DFT results

- monoclinic GaAl6NAs6 (space group Cm), constrained to the GaAl6NP6 lattice: DFT-r2SCAN theoretical direct band gap 0.837 eV
- β-NaFeO2-type MgSiN2: DFT (LDA) theoretical electronic band gap 4.21 eV; vs expt.: band gap 5.6 eV (wurtzite-type superstructure, orthorhombic, powder, X-ray absorption and emission spectroscopy)
- Y2PdMn3Sn4 (space group P-4m2): DFT-r2SCAN incompressibility 62 GPa
- trigonal Ta2MoS2Se4 (space group P3m1): TPSS D(E) averaged from about 0.2 eV below to about 0.2 eV above E_F 0.531 states/eV per atom